First-principles data

| Crystal | Symmetry | Functional | Cell volume per atom [Å³ per atom] | experimental value |
|---|---|---|---|---|
| monoclinic rubidium neptunium plutonium telluride Rb2Np2PuTe6 | C2/m | r2SCAN+rVV10 | 41 | - |
| K6SrBr8 | Fm-3m | r2SCAN+rVV10 | 37 | - |
| orthorhombic Ti5Rh6Pd intermetallic | Immm | r2SCAN | 15 | - |
| Pd6Pt2Al | P42/mnm | r2SCAN | 15 | - |
| orthorhombic V4Cr3Co intermetallic | Pmmm | r2SCAN | 12 | - |
| Ca3Pt2P3 | Cmcm | r2SCAN | 20 | - |
| tetragonal Ba5Zn2In intermetallic | I4/mcm | r2SCAN | 43 | - |
| rock-salt KCl | Fm-3m | r2SCAN+rVV10 | 30 | volume 31.08 Å³/atom (298 K, diffraction) |
| monoclinic copper magnesium manganese oxide CuMgMn3O8 | C2/m | r2SCAN+U | 11 | - |
| Sc2RuGa2 | C2/m | r2SCAN | 18 | - |
| KMg3In2 | Immm | r2SCAN | 28 | - |
| monoclinic scandium platinum gallium germanide Sc2Pt2GaGe3 | Cm | r2SCAN | 17 | - |
| orthorhombic Sc5Ru6Sn intermetallic | Cmmm | r2SCAN | 16 | - |
| tetragonal TaSiTe | P4/nmm | r2SCAN+rVV10 | 21 | - |
| IrZnGe2 | Cmcm | r2SCAN | 16 | - |
| monoclinic cobalt manganese oxide CoMnO4 | C2/c | r2SCAN+U | 11 | - |